1. ThRh3 [Pm-3m, No. 221]: r2SCAN-L total magnetic moment per atom 0.00 Bohr magnetons per atom
2. double perovskite Cs2NaFeCl6 [Fm-3m]: r2SCAN+D4 (remark: without LO-TO splitting) top zone-centre optical mode 291 cm^-1 [experimental value: highest zone-centre phonon = 299.7 cm⁻¹ (single crystal, 110 K, polarised Raman scattering)]
3. AgAuTe4 [P2/c]: hybrid DFT (HSE06) modulus of elasticity in shear (isotropic) 17.6 GPa, orientation-averaged Young's modulus 43.8 GPa, Poisson's ratio of a randomly oriented polycrystal 0.245, elastic constant C11 58.0 GPa, elastic constant C12 20.8 GPa, elastic constant C13 19.6 GPa
4. barringerite (diiron phosphide): r2SCAN+rVV10 bulk modulus B 233 GPa [experimental value: bulk modulus = 165 GPa (powder)]
5. UB4 [P4/mbm]: revPBE+D3 site-resolved spin magnetic moment of U 0.00 μ_B
6. dicalcium cuprate [Immm, No. 71]: MS2 calculated bandgap 1.55 eV [experimental value: band gap = 1.7 eV (electron spectroscopy)]
7. CuV2S4 [Fd-3m, No. 227]: hybrid DFT (HSE06) total magnetic moment per atom 0.44 Bohr magnetons per atom
8. cubic Laves phase cerium dialuminide: optB86b-vdW site-resolved spin magnetic moment of Ce 0.76 μ_B [experimental value: ordered moment = 0.53 μB (for Ce)]
9. mullite-type Bi2Ga4O9: MS2 a-axis lattice constant 7.932 Å, b-axis length 8.332 Å, unit cell dimension c 5.921 Å [experimental value: a = 7.848, b = 8.23, c = 5.875 Å (293 K, diffraction, on the paper's own axes)]
10. RbPb2Cl5 [P2_1/c, No. 14]: hybrid DFT (HSE06) enthalpy of formation -1.47 eV per atom
11. V [Im-3m]: HSE06+D3 volume 12.5 A^3/atom [experimental value: volume = 13.82 Å³/atom (diffraction)]
12. chalcopyrite copper gallium diselenide: PBE+D3 modulus of elasticity in shear (isotropic) 29.3 GPa, orientation-averaged Young's modulus 77.0 GPa, Poisson's ratio of a randomly oriented polycrystal 0.312, elastic constant C11 92.4 GPa, elastic constant C12 56.4 GPa, elastic constant C13 56.4 GPa
13. marcasite-type ruthenium diantimonide: DFT (PBEsol) enthalpy of formation -0.25 eV per atom [experimental value: formation enthalpy = -50.4 kJ/mol (give or take 0.016, by direct synthesis calorimetry)]
14. Dy3Ga5O12 garnet: HSEsol (remark: 4f levels left out) calculated bandgap 5.37 eV
15. D022 TiAl3 [I4/mmm]: PBE+D3 a-axis lattice constant 3.795 Å, unit cell dimension c 8.496 Å [experimental value: a = 3.848, c = 8.596 Å]
16. Ru2VSi [Fm-3m]: DFT-LDA a-axis lattice constant 5.830 Å
17. silicon: r2SCAN-L volume 20.0 A^3/atom [experimental value: volume = 20.02 Å³/atom (300 K, diffraction)]
18. ordered In0.5Al0.5P [I-42d, No. 122], at the r2SCAN geometry: mBJ calculated bandgap 2.43 eV [experimental value: In0.5Al0.5P (alloy, F-43m): smallest direct gap = 2.69 eV (film, 5 K)]
19. strontium nitrate [Pa-3, No. 205]: DFT (r2SCAN) modulus of elasticity in shear (isotropic) 13.9 GPa, orientation-averaged Young's modulus 37.1 GPa, Poisson's ratio of a randomly oriented polycrystal 0.331, elastic constant C11 48.0 GPa, elastic constant C12 31.0 GPa, elastic constant C13 31.0 GPa [experimental value: shear modulus = 11.5 GPa (293 K, Hill average of single-crystal elastic constants), Young's modulus = 30.9 GPa (293 K, Hill average of single-crystal elastic constants), Poisson's ratio = 0.347 (293 K, Hill average of single-crystal elastic constants), C11 = 42.55 GPa (293 K, ultrasonic), C12 = 29.21 GPa (293 K, ultrasonic)]
20. RuIn3 [P4_2/mnm, No. 136]: PBE0 volume 22.3 A^3/atom
21. Ni2In-type MnPtGa: PBE0 volume 15.5 A^3/atom [experimental value: volume = 15.08 Å³/atom (diffraction)]
22. CeCo3B2 [P6/mmm, No. 191]: AM05 longitudinal acoustic velocity (v_L) 6.91 km s⁻¹, shear wave velocity 3.73 km s⁻¹, Debye temperature θ_D 565 K [experimental value: Debye temperature = 278 K (calorimetric, specific heat)]
23. zinc-blende aluminum phosphide: r2SCAN0 low-frequency dielectric constant 8.9 [experimental value: static permittivity = 9.8 (compilation)]
24. B1 rubidium chloride: DFT-LDA enthalpy of formation -2.12 eV per atom [experimental value: formation enthalpy = -430.5 kJ/mol (298 K, thermochemical table)]